First-principles data

Formula; Space group; Case; Method; Result; measured
InBi; P4/nmm; -; r2SCAN+rVV10; magnetic moment per atom 0.00 μB/atom; -
monoclinic SbS2; C2/m; (001)-oriented surface; r2SCAN+rVV10; "semi-local DFT electron affinity (EA) 3.98 eV; semilocal ionization energy 5.19 eV"; -
tetragonal intermetallic TiRhAl5; P4/mmm; -; DFT (r2SCAN); "calculated density 4.24 g/cm3; formation energy with respect to competing phases 23 meV/atom; E_coh 4.62 eV per atom; density of states at the Fermi level 0.36 per eV per atom"; -
orthorhombic magnesium nickel oxide MgNi4O8; Imm2; -; r2SCAN+U; magnetic moment per atom 0.15 μB/atom; -
hexagonal intermetallic LaPdTl; P-62m; (10-11)-oriented surface; DFT (r2SCAN); surface formation energy 1.00 J m⁻²; -
SrZn7O8; P3m1; (11-20) surface; the study of adsorption in HSE06+D4 (starting from r2SCAN's structures); energy of adsorption of hydrogen from D4-corrected HSE06 0.44 eV; -
Zr5CuBi3; P63/mcm; (21-30) surface; DFT (r2SCAN); surface formation energy 1.18 J m⁻²; -
monoclinic terbium selenide Tb5Se6; C2/m; -; r2SCAN+rVV10; V/N 25.6 Å³ per atom; -
α-NiS; P6_3/mmc; -; DFT (r2SCAN); V/N 14.0 Å³ per atom; volume 13.60 Å³/atom (diffraction)
monoclinic Na2WTe4O12; C2/c; -; r2SCAN+rVV10; "calculated density 5.85 g/cm3; formation energy with respect to competing phases -17 meV/atom; E_coh 4.48 eV per atom"; density 5.66 g/cm³ (X-ray density, X-ray diffraction)
hexagonal zirconium selenide Zr2Se; P6_3/mmc; (10-12)-oriented surface; DFT (r2SCAN); surface formation energy 1.54 J m⁻²; -
BaPd2Al3; Cmcm; -; r2SCAN+rVV10; V/N 20.0 Å³ per atom; -